Computed values

When graphite (C) in P63/mmc (at 8 GPa) is calculated with LDA, the volume is 7.6 Å³ per atom. When C (P63/mmc) at ambient pressure is measured, the volume is 8.82 Å³/atom (diffraction). When BN in F-43m is calculated with PBE, the volume is 6.0 Å³ per atom. As measured, BN (F-43m) has a volume of 5.91 Å³/atom (diffraction). When rock-salt NaCl in Fm-3m is calculated with PBEsol, the volume is 22.1 Å³ per atom. Experiment gives it a volume of 22.19 Å³/atom (diffraction). We ran PBE+D3 on CrB-type CaSi in Cmcm (+0.8% biaxial strain in the (001) plane) and found that its volume is 23.4 Å³ per atom. Experimentally, unstrained CaSi (Cmcm) has a volume of 24.22 Å³/atom (diffraction). We ran PBEsol on C14 SrMg2 in P6_3/mmc and found that its volume is 30.4 Å³ per atom. When it is measured, the volume is 31.40 Å³/atom (diffraction). When Zn4TeS3 in P-43m is calculated with PET-MAD-S 1.6 (machine-learned potential), the volume is 21.7 Å³ per atom. We ran AM05 on chalcopyrite-type LiPN2 (uniaxially strained by +1% along [100]) and found that its volume is 9.4 Å³ per atom. In the lab, unstrained LiPN2 (I-42d) shows a volume of 9.31 Å³/atom (diffraction). We ran PET-OMAD-S (machine-learned potential) on BaIr2P2 in I4/mmm and found that its volume is 19.5 Å³ per atom. When it is measured, the volume is 19.58 Å³/atom (diffraction). When hcp Re in P63/mmc is calculated with PBEsol, the volume is 14.6 Å³ per atom. As measured, it has a volume of 14.71 Å³/atom (diffraction). When antifluorite Na2Se in Fm-3m ((001) in-plane biaxial strain of +1%) is calculated with r²SCAN+D3(BJ), the volume is 25.7 Å³ per atom. In experiments on unstrained Na2Se (Fm-3m), the volume is 26.31 Å³/atom (diffraction). When B3N2As in I-4m2 is calculated with PBE, the volume is 8.3 Å³ per atom. When AlTi in P6_3/mmc is calculated with vdW-DF-cx, the volume is 16.6 Å³ per atom. We ran r²SCAN on L12 Pt3Lu in Pm-3m and found that its volume is 16.6 Å³ per atom. Experiment gives Pt3Lu (Pm-3m) a volume of 16.33 Å³/atom (diffraction). When half-Heusler TiNiGe is calculated with PBEsol, the volume is 14.6 Å³ per atom. When rock-salt BaTe in Fm-3m is calculated with PBE+D4, the volume is 42.5 Å³ per atom. Experimentally, it has a volume of 42.62 Å³/atom (diffraction). We ran r²SCAN on LuTlSe2 in R-3m and found that its volume is 28.1 Å³ per atom. When TlSe-type TlInSe2 is calculated with vdW-DF2, the volume is 32.8 Å³ per atom. As measured, it has a volume of 27.77 Å³/atom (diffraction). We ran rev-vdW-DF2 on BaAlSiH in P3m1 and found that its volume is 21.0 Å³ per atom. When SnSi3 in P3m1 is calculated with PBE, the volume is 23.9 Å³ per atom. When B2 PdBe is calculated with SCAN, the volume is 11.0 Å³ per atom. When it is measured, the volume is 11.13 Å³/atom (diffraction). We ran PBEsol on Na2ZnGe in F-43m and found that its volume is 19.0 Å³ per atom. When Na2ZnGe (Cmcm) is measured, the volume is 23.45 Å³/atom (167 K, diffraction). When rhombohedral Al4C3 (under 8 GPa) is calculated with PBEsol, the volume is 11.0 Å³ per atom. In experiments on Al4C3 (R-3m) at ambient pressure, the volume is 11.42 Å³/atom (diffraction). We ran PBEsol on W in Im-3m and found that its volume is 15.7 Å³ per atom. Measurements on W (Im-3m) find a volume of 15.85 Å³/atom (298 K, diffraction). When TaWCo6 in P-6m2 is calculated with r²SCAN, the volume is 11.4 Å³ per atom.